PtSi (P4/nmm) was studied in DFT-r2SCAN, where its lowest zone-centre optic mode frequency (negative when imaginary) equals 98.72 1/cm. tetragonal AlInBeSe4 (I-4) was studied in DFT-r2SCAN, where its ΔHf equals -0.88 eV/atom. Within rSCAN, orthorhombic SiSn (I212121) (remark: doubtful: it includes the strain energy of another functional's geometry) is found to have a ΔHf of 0.13 eV/atom. Experimentally, unstrained BAs (zinc blende, F-43m) has a highest zone-centre phonon of 698 cm⁻¹ (single crystal, 294 K, Raman spectroscopy). Within DFT-r2SCAN, cubic BAs (F-43m) (uniaxial strain ε = +1% along [001]) (remark: without LO-TO splitting) is found to have a maximum zone-center phonon frequency (no LO-TO splitting) of 695 1/cm. CaAl2P2 (R-3m) was studied in DFT-PBEsol, where its ΔHf equals -0.74 eV/atom. cubic Al3Ti (Pm-3m) (at 12 gigapascals) was studied in DFT-PBEsol, where its N(E) within ~0.2 eV of EF equals 0.543 states/eV per atom and its average Fermi velocity equals 5.449 10⁵ m/s. Within DFT-HSE06, K2LiAgThO4 (Cm) is found to have a calculated minimum direct band gap of 4.227 eV. Within vdW-DF-cx, rhombohedral SbCrO3 (R3c) is found to have a total magnetic moment per atom of 0.00 Bohr magnetons per atom. Within HSE06+D3, triclinic Al4Te3SeAt4 (P1) (at 1 gigapascals) is found to have an average volume per atom of 34.8 A^3/atom. monoclinic Al2MgSe3S (Cm) was studied in DFT-PBEsol, where its shear sound speed (polycrystalline) equals 2.400 km/s and its Debye temperature derived from elastic moduli equals 276.8 K. AgBC4P2N2 (Cmm2) was studied in PET-OMAD-S (machine-learned potential), where its ΔHf equals 0.70 eV/atom. Within SevenNet-0 (machine-learned potential), CsMgAgSe2 (Cmme) is found to have a bulk elastic modulus of 15 GPa. monoclinic Hg2SnTeSSe (P21) (at 2 gigapascals) was studied in DFT-PBEsol, where its mass density equals 8.801 g/cc, its avg. NN distance rNN equals 2.702 angstrom, its shortest bond length from S to its first coordination sphere equals 2.581 angstrom, its longest S bond length in the first coordination shell equals 2.941 angstrom and its relative volume variation equals -20.84 %. orthorhombic PbTiZrS2 (Cmcm) was studied in DFT-PBEsol, where its mass density equals 6.811 g/cc, its avg. NN distance rNN equals 2.601 angstrom, its a equals 5.770 angstrom, its b lattice parameter equals 12.05 angstrom, its c-axis lattice parameter equals 5.757 angstrom and its ⟨dNN⟩ (S site, 4-fold coordination) equals 2.483 angstrom. In experiments on unstrained Mn2As (Cu2Sb (C38) type, P4/nmm), the ordered moment is 3.5 μB (for Mn, 298 K, B site, neutron diffraction). tetragonal Mn2As (P4/nmm) (cell parameters taken from Mn2Sb) was studied in MS-B86bl, where its N(E) within ~0.2 eV of EF equals 0.662 states/eV per atom, its near-EF spin polarization equals -29.78 % and its maximum atom-resolved spin moment equals 4.095 μ_B. cubic SnAgY2 (Fm-3m) was studied in DFT-r2SCAN, where its ΔHf equals -0.59 eV/atom. Within TM, Ti (Pm-3n) is found to have a total magnetic moment per atom of 0.65 Bohr magnetons per atom. rhombohedral PtCuF6 (R-3) (uniaxial strain ε = +1% along [0001]) was studied in DFT-HSE06, where its maximum atom-resolved spin moment equals 0.873 μ_B. trigonal Zn2Hg4S3Se3 (P3m1) (-1.5% equibiaxial strain in (0001)) was studied in DFT-PBEsol, where its lowest zone-centre optic mode frequency (negative when imaginary) equals 16.51 1/cm. tetragonal PtRu (P4/nmm) was studied in rSCAN, where its calculated band gap Eg equals 0.00 eV. Within optB86b-vdW, rhombohedral Al4InAs2P3 (R3m) is found to have a calculated band gap Eg of 1.30 eV. Within HSE12s, orthorhombic HgCd2BeSe4 (Pmm2) is found to have a calculated band gap Eg of 1.40 eV. Within optB88-vdW, Sn2MoS3Te3 (P3m1) is found to have an average volume per atom of 26.5 A^3/atom. Experimentally, MgF2 (P42/mnm) has an optical gap of 11.8 eV (single crystal). Within DFT-r2SCAN, cubic MgF2 (Pa-3) is found to have a calculated minimum direct band gap of 8.070 eV.